Calculated properties

Fe3Zn [Cmmm] by r²SCAN (remark: the magnetic order is undecided) => largest local moment 2.82 μB, saturation magnetization 0.00 T, magnitude of the spin polarization at the Fermi level 0.00 %, energy gain of the FM state over the most stable alternative spin configuration -2 meV per magnetic atom
Hf2Mn3Nb [Amm2] by r²SCAN (remark: the magnetic order is undecided) => largest local moment 3.25 μB, saturation magnetization 0.00 T, magnitude of the spin polarization at the Fermi level 0.00 %
spinel zinc thiochromite by r²SCAN => largest local moment 2.77 μB, saturation magnetization 0.56 T, energy gain of the FM state over the most stable alternative spin configuration 1 meV per magnetic atom; vs measured: saturation moment per atom 0.8571 μB (single crystal, in a saturating field, 1.5 K, pulsed-field magnetisation)
CuCoMn4S8 [F-43m] by r²SCAN => largest local moment 3.62 μB, saturation magnetization 0.58 T, magnitude of the spin polarization at the Fermi level 100 %
Ni11O26V6 [P-1] by r²SCAN+U (remark: the magnetic order is undecided) => largest local moment 1.69 μB, saturation magnetization 0.05 T, energy gain of the FM state over the most stable alternative spin configuration -11 meV per magnetic atom
Ge2MnO6 [P42/mnm] by r²SCAN+U => largest local moment 2.60 μB, saturation magnetization 0.42 T, energy gain of the FM state over the most stable alternative spin configuration 1 meV per magnetic atom
BaMnV2O8 [C2/c] by r²SCAN+U (remark: the magnetic order is undecided) => largest local moment 2.55 μB, saturation magnetization 0.20 T, energy gain of the FM state over the most stable alternative spin configuration 0.0 meV per magnetic atom
CoIn [P6/mmm] by revTPSS => largest local moment 1.28 μB, saturation magnetization 0.00 T, magnitude of the spin polarization at the Fermi level 0.00 %, energy gain of the FM state over the most stable alternative spin configuration -10 meV per magnetic atom
In5Se8 [P-42m] by r²SCAN (remark: the magnetic order is undecided) => largest local moment 0.16 μB, saturation magnetization 0.03 T, magnitude of the spin polarization at the Fermi level 78 %, energy gain of the FM state over the most stable alternative spin configuration 0.0 meV per magnetic atom
In3O6V [Ia-3] by r²SCAN+U => largest local moment 1.59 μB, saturation magnetization 0.00 T, energy gain of the FM state over the most stable alternative spin configuration -2 meV per magnetic atom
B6LaMnO18Sr6 [P-1] by r²SCAN+U (remark: the magnetic order is undecided) => largest local moment 3.40 μB, saturation magnetization 0.11 T, energy gain of the FM state over the most stable alternative spin configuration 0.0 meV per magnetic atom
AlY5 [C2/m] by r²SCAN+rVV10 => largest local moment 0.30 μB, saturation magnetization 0.00 T, magnitude of the spin polarization at the Fermi level 0.00 %, energy gain of the FM state over the most stable alternative spin configuration -24 meV per magnetic atom
BaGdP2Pd2 [P63/mmc] by r²SCAN (remark: the magnetic order is undecided) => largest local moment 7.04 μB, saturation magnetization 0.00 T, magnitude of the spin polarization at the Fermi level 0.00 %, energy gain of the FM state over the most stable alternative spin configuration -2 meV per magnetic atom
GaNiV2 [Immm] by r²SCAN => largest local moment 1.15 μB, saturation magnetization 0.00 T, magnitude of the spin polarization at the Fermi level 0.00 %, energy gain of the FM state over the most stable alternative spin configuration -40 meV per magnetic atom
Al8Mn4Tb [I4/mmm] by r²SCAN (remark: 4f moments left out) => largest local moment 2.76 μB, saturation magnetization 0.00 T, magnitude of the spin polarization at the Fermi level 0.00 %, energy gain of the FM state over the most stable alternative spin configuration -21 meV per magnetic atom
CsGdS4 [P4/nbm] by r²SCAN => largest local moment 7.00 μB, saturation magnetization 0.00 T, energy gain of the FM state over the most stable alternative spin configuration -4 meV per magnetic atom
Cs3Ni2F7 [I4/mmm] by r²SCAN+U => largest local moment 1.74 μB, saturation magnetization 0.00 T, energy gain of the FM state over the most stable alternative spin configuration -42 meV per magnetic atom
Ti5Zn2Al [I4/mmm] by r²SCAN (remark: the magnetic order is undecided) => largest local moment 0.56 μB, saturation magnetization 0.21 T, magnitude of the spin polarization at the Fermi level 1 %
Gd3Pt [Pnma] by r²SCAN => largest local moment 7.28 μB, saturation magnetization 2.39 T, magnitude of the spin polarization at the Fermi level 15 %, energy gain of the FM state over the most stable alternative spin configuration 7 meV per magnetic atom
Mn6O12Rb [P-1] by r²SCAN (remark: the magnetic order is undecided) => largest local moment 3.05 μB, saturation magnetization 0.22 T, energy gain of the FM state over the most stable alternative spin configuration -37 meV per magnetic atom
BaO6W2 [Cmcm] by r²SCANh => largest local moment 0.22 μB, saturation magnetization 0.09 T
Zr6AlC4 [Cmcm] by r²SCAN (remark: the magnetic order is undecided) => largest local moment 0.05 μB, saturation magnetization 0.02 T, magnitude of the spin polarization at the Fermi level 4 %
inverse trirutile Cr2WO6 [P42/mnm] by r²SCAN+U => largest local moment 2.40 μB, saturation magnetization 0.00 T, energy gain of the FM state over the most stable alternative spin configuration -10 meV per magnetic atom; vs measured: ordered moment 2.14 μB (for Cr, 4.2 K)
As4Fe3Ni [Pm] by r²SCAN => largest local moment 2.16 μB, saturation magnetization 0.19 T, magnitude of the spin polarization at the Fermi level 55 %